[r²SCAN] ordered NaBr0.5Cl0.5 in R-3m: cell volume per atom = 24.1 Å3/atom
[r²SCAN] Y2Ni in Pnma: cell volume per atom = 23.6 Å3/atom
[r2SCAN+U+rVV10] RbTi2Br6 in C2/m: cell volume per atom = 33.6 Å3/atom
[r²SCAN] Ti2Mn3Si4 in Cmce: cell volume per atom = 13.2 Å3/atom
[r2SCAN+U] NiSn3F9 in Cc: cell volume per atom = 16.4 Å3/atom
[r²SCAN] La2Rh4P3 in I-4m2: cell volume per atom = 17.9 Å3/atom
[r²SCAN] AgCu2SbSe4 in I-42m: cell volume per atom = 24.2 Å3/atom
[r²SCAN] Fe3Rh2 in I4/mmm: cell volume per atom = 13.1 Å3/atom
[r²SCAN] Ni8PdPt6 in C2/m: cell volume per atom = 13.0 Å3/atom
[r²SCAN] Y4CS2 in Cmmm: cell volume per atom = 22.7 Å3/atom
[r²SCAN] PtAgAuZn in P4mm: cell volume per atom = 15.8 Å3/atom
[r2SCAN+rVV10] Ca2CdSnCl8 in P2/m: cell volume per atom = 27.2 Å3/atom
[r²SCAN] LaMgGa3 in I-4m2: cell volume per atom = 21.2 Å3/atom
[r2SCAN+rVV10] Tl6SeS2 in P31m: cell volume per atom = 29.5 Å3/atom
[r²SCAN] Zn2InGaO5 in Cm: cell volume per atom = 11.8 Å3/atom
[r2SCAN+U] Cr2F7 in Imma: cell volume per atom = 13.4 Å3/atom
[r²SCAN] AgInGa in Pmmm: cell volume per atom = 20.7 Å3/atom
[r²SCAN] Ag2Au3Ga2 in C2/m: cell volume per atom = 17.6 Å3/atom
[r2SCAN+rVV10] C7H12NO5P in P-1: cell volume per atom = 8.6 Å3/atom
[r²SCAN] Ba3Ce2NpN6 in C2/m: cell volume per atom = 18.2 Å3/atom
[r2SCAN+rVV10] K5AgBi2 in R-3m: cell volume per atom = 38.1 Å3/atom
[r²SCAN] Mg4RhIrIn2 in P-6m2: cell volume per atom = 19.2 Å3/atom
[r²SCAN] Ta10Nb in C2/m: cell volume per atom = 18.1 Å3/atom
[r2SCAN+rVV10] C18H18BNO in P-1: cell volume per atom = 8.7 Å3/atom
[r2SCAN+rVV10] Ba2GeSe in Cmcm: cell volume per atom = 34.9 Å3/atom
[r²SCAN] Li2PdAl in F-43m: cell volume per atom = 13.9 Å3/atom; vs measured: volume = 13.72 Å³/atom (diffraction)
[r²SCAN] YCu6Al5 in Fddd: cell volume per atom = 14.2 Å3/atom
[r²SCAN] zinc phosphide (Zn3P2) in Ia-3: cell volume per atom = 18.2 Å3/atom; vs measured: Zn3P2 (P42/nmc): volume = 18.59 Å³/atom (diffraction)
[r²SCAN] ZrNiRu2B in P4/mmm: cell volume per atom = 13.2 Å3/atom
[r²SCAN] Gd3YO6 in Cmc21: cell volume per atom = 14.7 Å3/atom
[r2SCAN+rVV10] Li2LaPuSe4 in P2/m: cell volume per atom = 24.8 Å3/atom
[r²SCAN] CsF5 in P63/mmc: cell volume per atom = 19.6 Å3/atom